Computed values

Task: estimate the DFT-PBEsol result for an orthorhombic Ta3CN2(010) slab in Ama2 (4.5 Å thick film) (remark: doubtful: it includes the strain energy of another functional's geometry).
Answer: surface energy 3.9 J/m2

Q: What does RPBE give for the (11-20) surface of WC-type VN in P-6m2 (6.9 Å film)?
A: The work function is 4.0 eV.
Measurements on VN (Fm-3m) find a work function of 2.75 eV (thermionic emission).

Task: estimate the DFT-PBE result for a trigonal tellurium(0001) slab in P3121 (7.9 Å thick film).
Answer: work function 4.9 eV
Experimentally, Te (P3121) has a work function of 4.95 eV.

Q: What does PBEsol+D3(BJ) give for a trigonal BeZn2SSe2(11-20) slab in P3m1 (5.7 Å thick film)?
A: The ionization energy is 5.9 eV.

Task: estimate the HSEsol result for a monoclinic Si3GeC2(010) slab in Cc (5.0 Å thick film).
Answer: computed band gap 0.0 eV

Q: What does PET-MAD-S 1.6 (machine-learned potential) give for monoclinic GeSiP2 in Cm?
A: The volume is 17 Å³/atom.

Q: What does r2SCAN+rVV10 give for lead replacing lithium in HT-LCO (12.5% Pb doping, +2% biaxial strain in the (0001) plane) (remark: doubtful: the moment doesn't fit the electron count, so bands are partly filled on this k-mesh)?
A: The net spin moment of the cell is 22.65 μB and the largest spin moment on one atom is 2.851 μB.

Task: estimate the DFT-r2SCAN result for a tetragonal RuIn3(001) slab in P42/mnm (10.8 Å thick film).
Answer: surface energy 1.4 J/m2

Q: What does DFT-PBE give for trigonal Cd2SeTe in P3m1?
A: The volume is 33 Å³/atom.

Q: What does DFT-PBEsol give for a monoclinic Ga5As4Sb(010) slab in Cm (6.1 Å thick film) (remark: doubtful: the gap is so narrow that the bands may be crossed or inverted)?
A: The computed smallest direct gap is 0.452 eV.

Q: What does DFT-r2SCAN give for molybdenum replacing titanium (site 2 of 4) in monoclinic Ti6CN5 in P2/m (sublattice concentration 1/12)?
A: The density of states within about 0.4 eV of the Fermi level is 0.381 states/eV per atom.

Q: What does PW91 give for the (10-10) surface of wurtzite ZnTe in P63mc (7.5 Å film)?
A: The computed band gap is 1.7 eV.
In experiments on ZnTe (P63mc), the band gap is 2.3 eV (nanostructure, micro-photoluminescence of single nanowires at room temperature).

Q: What does BLYP give for phosphorus replacing selenium (site 2 of 2) in orthorhombic Cd2Zn2Se3Te in Pmm2 (sublattice concentration 1/12) (remark: doubtful: it includes the strain energy of another functional's geometry)?
A: The substitution energy is 1.7 eV.

Task: estimate the DFT-r2SCAN result for phosphorus replacing selenium in rhombohedral MgZnSe2 in R-3m (sublattice concentration 1/26).
Answer: lattice constant a 3.819 Å, lattice constant c 18.63 Å, mean distance from the doped site to its 6 nearest neighbours 2.572 Å and change in volume per atom -0.294 %

Q: What does PET-OMAD-S (machine-learned potential) give for monoclinic Ga6P3SbAs2 in C2?
A: The formation energy is -0.3 eV/atom.

Q: What does PET-OMat-S (machine-learned potential) give for WMo in Cmme?
A: The formation energy is 0.0 eV/atom.

Q: What does DFT (LDA) give for a 2D sheet of monoclinic WSeS (tungsten sulfoselenide) in C2/m (2 monolayers)?
A: The electron affinity is 4.1 eV.

Q: What does PBE+D3(BJ) give for monoclinic LiBi7SbInTe14 in Pm?
A: The density is 7.548 g/cm³, the mean distance to the nearest neighbour is 3.027 Å, the lattice constant a is 7.516 Å, the lattice constant b is 4.364 Å, the lattice constant c is 23.43 Å and the β of the conventional cell is 90.04 °.

Q: What does DFT-PBE give for TaMo2N3 in Pmm2?
A: The density of states within about 0.4 eV of the Fermi level is 0.445 states/eV per atom.

Q: What does DFT-PBEsol give for Hf2ZrTiN4 in Cmmm?
A: The formation energy is -2.0 eV/atom.

Task: estimate the HSE06@PBE result for KSbO3 in R-3.
Answer: computed band gap 4.2 eV

Q: What does PBE+D3(BJ) give for a 2D sheet of monoclinic Bi3SbSe2Te4 in Cm (2 monolayers) (remark: doubtful)?
A: The electron affinity is 5.0 eV.

Q: What does DFT-r2SCAN give for a neutral vacancy on the lead sublattice (next to 5 S and 1 Se) in monoclinic Pb2Sn4S3Se3 in Pm (supercell of 24 atoms)?
A: The mean outward shift of the defect site's first shell of neighbours is 0.230 Å and the largest shift of a host atom is 0.516 Å.

Task: estimate the DFT-PBEsol result for a tetragonal AlGaN2(100) slab in P-4m2 (4.7 Å thick film).
Answer: electron affinity 4.0 eV

Q: What does SevenNet-0 (machine-learned potential) give for trigonal InGaSb2 in P3m1?
A: The elastic constant C44 is 12.40 GPa, the Poisson's ratio (Hill average) is 0.343, the Vickers hardness (empirical estimate) is 1.893 GPa, the longitudinal speed of sound in a polycrystal is 3.135 km/s, the transverse speed of sound in a polycrystal is 1.532 km/s and the elastic Debye temperature is 159.3 K.

Q: What does DFT-PBEsol give for indium replacing zinc in rhombohedral Zn2GaAl3O8 in R-3m (sublattice concentration 1/4)?
A: The lattice constant a is 5.811 Å, the lattice constant c is 14.49 Å, the mean distance from the doped site to its 4 nearest neighbours is 2.085 Å and the change in volume per atom is 3.907 %.

Q: What does rVV10 give for the (10-10) face of hexagonal ZrN (zirconium nitride) in P63/mmc (8.2 Å thick film)?
A: The density of states within about 0.2 eV of the Fermi level is 0.391 states/eV per atom.

Task: estimate the PET-OMAD-S (machine-learned potential) result for a neutral vacancy on the mercury sublattice (site 4 of 4) in triclinic Hg2ZnTe3 in P1 (vs. pure elements, 24 atoms/cell).
Answer: formation energy 1.5 eV

Task: estimate the DFT-HSE06 result for a wurtzite aluminum nitride(10-10) slab (10.8 Å thick film).
Answer: electron affinity 2.7 eV
In the lab, AlN (wurtzite, P63mc) shows an electron affinity of 1.9 eV (298 K).

Q: What does DFT-PBE give for the (110) surface of MnCoPd2 in Pmmm (6.7 Å film)?
A: The surface energy is 1.5 J/m2.

Task: estimate the DFT-PBEsol result for orthorhombic PtRu3Ni2Si3 in Amm2.
Answer: density 10.38 g/cm³, mean distance to the nearest neighbour 2.316 Å, lattice constant a 3.750 Å, lattice constant b 9.969 Å, lattice constant c 5.989 Å and mean distance from Ru to its 11 nearest neighbours 2.687 Å

Q: What does DFT-PBE give for a tetragonal LaNiBN(100) slab in P4/nmm (7.4 Å thick film)?
A: The density of states within about 0.2 eV of the Fermi level is 0.450 states/eV per atom.